1. trigonal Cu2BaGeS4 [P3121, trigonal], neutral H interstitial, 24-atom cell: r²SCAN+D3(BJ)-ATM computed widest gap near the Fermi level 1.512 eV, computed gap between filled and empty levels 0.033 eV; vs expt.: undoped Cu2BaGeS4 (P3121): band gap = 2.47 eV (powder)